Formula; Space group; Theory; Remark; top zone-centre optical mode [cm⁻¹]; lab value
Mg1 Sb1 Sr1; No. 139; PET-OMat-S (machine-learned potential); without LO-TO splitting; 214; -
Cd3 S2 Te1; No. 5; DFT (r2SCAN); without LO-TO splitting; 300; -
Cd3 Hg2 Te5; No. 119; DFT (PBEsol); without LO-TO splitting; 153; -
Ge3 Si5; No. 1; DFT (PBEsol); without LO-TO splitting; 432; -
Al1 In1 Zr6; No. 123; PET-OMat-S (machine-learned potential); without LO-TO splitting; 250; -
Co1 Y3 Zn2; No. 123; DFT (r2SCAN); without LO-TO splitting; 176; -
silicon(IV) oxide; No. 4; DFT (PBEsol); without LO-TO splitting; 1234; SiO2 (P42/mnm): highest zone-centre phonon = 966.2 cm⁻¹ (Raman)
Br2 Cl4 Hf1 Na2; No. 87; PET-OMAD-S (machine-learned potential); without LO-TO splitting; 300; -
Al1 Cd1 Rh2; No. 225; PET-OMAD-S (machine-learned potential); without LO-TO splitting; 259; -
Mo1 P4 Ta1 W2; No. 25; DFT (PBEsol); without LO-TO splitting; 452; -
Ta8Ag; I4/mmm; DFT (PBEsol); without LO-TO splitting; 179; -
Pd5 Sr1; No. 191; hybrid DFT (HSE06); without LO-TO splitting; 236; -